Simulation summary

compound & symmetry & system & functional & V/N [Å3/atom] & lab value \\
\hline
C6H6BrN & P21/m & at 1.5 GPa & PET-OMAD-S+D3(BJ) (machine-learned potential) & 9.5 & C6H6BrN (P21/m) at ambient pressure: volume 11.43 Å³/atom (120 K, diffraction) \\
orthorhombic PdV5TiTa & Immm, #71 & - & r2SCAN & 14.4 & - \\
orthorhombic PtPdFeMg & Pmma, #51 & 100% unlike-species pairs, Pmma ordering & PET-OMat-S (machine-learned potential) & 15.0 & - \\
tetragonal MoMnS4Cl & P4/nmm, #129 & - & r²SCAN+rVV10 & 24.8 & - \\
monoclinic CaBaGeS4 & P2_1/m, #11 & -3% uniaxial deformation along [100] & PBEsol & 24.4 & - \\
triclinic BaSbH & P1, #1 & (010) in-plane biaxial strain of +1.5% & SevenNet-0 (machine-learned potential) & 30.0 & - \\
hexagonal germanium(II) selenide & P6_3/mmc, #194 & - & OFR2 & 21.8 & GeSe (Pnma): volume 22.91 Å³/atom (diffraction) \\
rhombohedral zinc carbodiimide & R-3m, #166 & - & PBEsol & 10.5 & ZnCN2 (I-42d): volume 13.16 Å³/atom (293 K, diffraction) \\